WMoC (space group P21/c, no. 14) by r2SCAN+rVV10 (remark: doubtful: it includes the strain energy of another functional's geometry) => E_form -0.10 eV per atom
BaCaHfSnO6 (space group I-4) by DFT-PBE => E_form -2.73 eV per atom
body-centered tetragonal C (101) surface, slab thickness 10.8 Å, H-passivated by DFT (LDA) => electron affinity 1.11 eV
ordered Sn0.5GeSi1.5N4 (space group C2, no. 5), indium replacing silicon (InSi) (site 2 of 2), substituted fraction x = 1/6 by DFT-PBE (remark: doubtful: the cell isn't fully relaxed) => net spin magnetization integrated over the cell 0.998 Bohr magnetons, maximum site-projected spin moment 0.185 Bohr magnetons
alpha-Ti (space group P63/mmc), (0001) surface, 11.6 Å film by MACE-MPA-0 (machine-learned potential) => surface formation energy 1.87 J m-2; vs observed: Ti (P63/mmc): mean surface energy = 1.7 J/m²
NaTl-type LiZn (space group Fd-3m), (111) surface, 3.5 Å film by DFT-PBE => surface formation energy 1.14 J m-2
ordered AlP0.75As0.25 (11-20) surface (space group R3m, no. 160), 3.9 Å thin film by MACE-MPA-0 (machine-learned potential) => surface formation energy 0.70 J m-2
CoAl (11-20) surface (space group P-6m2, no. 187), 6.8 Å thin film by DFT-PBEsol => electronic density of states near the Fermi level (within about 0.2 eV) 0.949 states/eV per atom, maximum site-projected spin moment 1.013 Bohr magnetons
Te2GeO6 (space group P21/c), (010) surface, 6.9 Å film by PBEsol+D3(BJ) (remark: doubtful: it includes the strain energy of another functional's geometry) => surface formation energy 0.70 J m-2
ordered Al0.2In0.6Ga0.2P (space group Pm, no. 6) by DFT-PBE => CBM effective mass 0.09 m_e
Ti2Mo2CN (100) surface (space group I-4m2, no. 119), 6.3 Å thin film by vdW-DF-C09 => electronic density of states near the Fermi level (within about 0.2 eV) 0.803 states/eV per atom
alpha-WSi2, niobium replacing tungsten (NbW), doped at 1 in 9, biaxially strained by +2% in the (001) plane by DFT-PBEsol => electronic density of states near the Fermi level (within about 0.4 eV) 0.176 states/eV per atom
Li4MgZnSiGeO8 (space group Pm) by rigid-ion Morse (force field) => V/N 10.6 Å³ per atom
Ti2VN3 (001) surface (space group I4/mmm, no. 139), 12.5 Å thin film by vdW-DF => surface formation energy 1.12 J m-2
anatase HfO2 (100) surface, 4.0 Å thin film by DFT-r2SCAN => surface formation energy 1.09 J m-2
SrAg2Hg (space group Cmcm), (001) surface, 15.1 Å film by DFT-PBE => computed energy band gap 0.00 eV
In2Al3P4As (space group R3m), (11-20) surface, 4.0 Å film by DFT (LDA) => electron affinity 3.75 eV
ZrN (space group P63/mmc, no. 194), neutral zirconium vacancy (VZr), in the zirconium-rich limit, using a cell of 36 atoms by DFT-r2SCAN (remark: doubtful: it includes the strain energy of another functional's geometry) => defect formation energy 4.25 eV
GaP, thin film exposing the (110) face, ≈12 Å thick, P → Sb substitution at the outermost P sites by DFT-PBE => electron affinity 3.83 eV
Fe2CoNi (space group P4/mmm), (110) surface, 4.1 Å film by DFT (LDA) => net magnetic moment μ 2.04 Bohr magnetons per atom
Ga2PN (space group P-4m2, no. 115) by LAK => V/N 16.0 Å³ per atom
SnPt2S3Se3 (space group Cm, no. 8), ultrathin sheet, 2-layer slab by PBE+D3(BJ) => average nearest-neighbor distance ⟨dNN⟩ 2.450 Å, thickness between the outermost atoms 8.315 Å, mean interlayer distance 5.384 Å
ordered W0.5Mo0.5S2 (space group R3m, no. 160), antimony replacing sulfur (SbS) (site 4 of 4), substituted fraction x = 1/16 by PBE+D3(BJ) (remark: doubtful: the moment doesn't fit the electron count, so bands are partly filled on this k-mesh) => computed maximum gap around the Fermi energy 0.759 eV, computed energy gap between occupied and unoccupied states 0.000 eV; vs observed: W0.5Mo0.5S2 (R3m): optical gap = 1.87 eV (nanostructure, 1 layer, 295 K, reflectance contrast)
BaHCl, thin film exposing the (100) face, ≈9 Å thick, Ba → Ca substitution at the outermost Ba sites by PBE0@PBE => E_vac − E_VBM 7.07 eV